DFT results

DFT-PBE run on rock-salt lanthanum monoselenide (Fm-3m), under an applied pressure of 6 GPa finished: atomic volume = 26 Å3/atom [measured: LaSe (Fm-3m) at ambient pressure: volume 27.82 Å³/atom (diffraction)]
DFT-PBEsol run on CdCu3O4 (Pm-3m) finished: atomic volume = 10 Å3/atom
EAM (force field) run on cubic tungsten (W) (Fm-3m) finished: atomic volume = 18 Å3/atom [measured: W (Im-3m): volume 15.85 Å³/atom (diffraction)]
MACE-MPA-0 (machine-learned potential) run on CrN (P-6m2) finished: atomic volume = 8 Å3/atom [measured: CrN (Fm-3m): volume 8.92 Å³/atom (diffraction)]
rev-vdW-DF2 run on hexagonal ordered InSe0.5S0.5 (P-6m2), +2% (0001) biaxial strain finished: atomic volume = 29 Å3/atom
MACE-MPA-0 (machine-learned potential) run on monoclinic Co3Pd (C2/m) finished: atomic volume = 12 Å3/atom
DFT (LDA) run on orthorhombic tin monosulfide (SnS) (Pmn21) (remark: doubtful) finished: atomic volume = 23 Å3/atom [measured: SnS (Pnma): volume 24.54 Å³/atom (diffraction)]
MACE-MPA-0 (machine-learned potential) run on MgCoO2 (Cm), +0.5% biaxial strain in the (100) plane finished: atomic volume = 12 Å3/atom
DFT-r2SCAN run on HfSn3O8 (Pmmm) finished: atomic volume = 12 Å3/atom
GFN1-xTB (tight binding) run on cubic bismuth monotelluride (BiTe) (F-43m) finished: atomic volume = 46 Å3/atom [measured: BiTe (P-3m1): volume 33.89 Å³/atom (diffraction)]
SevenNet-0 (machine-learned potential) run on ThSbSe (P4/nmm) finished: atomic volume = 27 Å3/atom
DFT-PBE run on rhombohedral PtNiSi4 (R-3m) finished: atomic volume = 15 Å3/atom